In experiments on PbI2 (P63mc), the volume is 41.84 Å³/atom (diffraction). 4H-lead iodide was studied in PBE+D3(BJ), where its volume equals 42.0 Å³ per atom.
As measured, GeTe (Fm-3m) has a volume of 27.27 Å³/atom (diffraction). Within MACE-MPA-0 (machine-learned potential), alpha-germanium telluride [R3m] is found to have a volume of 28.6 Å³ per atom.
FeB-type titanium monosilicide was studied in GGA-PBEsol, where its volume equals 14.5 Å³ per atom.
When CuPd (Pm-3m) is measured, the volume is 13.34 Å³/atom (diffraction). B2 CuPd was studied in r²SCAN, where its volume equals 13.2 Å³ per atom.
Experiment gives TlInS2 (P63/mmc) a volume of 23.63 Å³/atom (diffraction). Within vdW-DF, thallium indium disulfide [I222] is found to have a volume of 29.5 Å³ per atom.
Within SevenNet-0 (machine-learned potential), the magnesium cadmium fluoride Mg₃CdF₈ [Cmmm] is found to have a volume of 12.4 Å³ per atom.
Hf₂S₃Se₃Ti [Cm] was studied in rev-vdW-DF2, where its volume equals 22.4 Å³ per atom.
When Fe2O3 (R-3c) is measured, the volume is 10.06 Å³/atom (diffraction). ferric oxide [R3̄c] was studied in MACE-MPA-0 (machine-learned potential), where its volume equals 10.9 Å³ per atom.
Within GGA-PBE, CdMnO2 [Cm] is found to have a volume of 15.2 Å³ per atom.
intermetallic MgZrRuGa [F4̄3m] was studied in GGA-PBEsol, where its volume equals 16.6 Å³ per atom.
the sodium silver chloride Na₃Ag₂Cl₅ [Immm] was studied in r²SCAN, where its volume equals 21.7 Å³ per atom.
Within DFT-LDA, the zinc titanium molybdenum oxide ZnTiMoO₆ [Cm] is found to have a volume of 11.2 Å³ per atom.
MgZnSSe [P3m1] was studied in r2SCAN+D3(BJ)-ATM, where its volume equals 22.5 Å³ per atom.
intermetallic MnCo₃ [P4/mmm] was studied in GGA-PBEsol, where its volume equals 11.0 Å³ per atom.
intermetallic Cu₃Ni [Pm3̄m] was studied in GGA-PBEsol, where its volume equals 11.1 Å³ per atom.
Within GGA-PBEsol, B2 LiMg [Pm3̄m] (remark: doubtful) is found to have a volume of 19.9 Å³ per atom.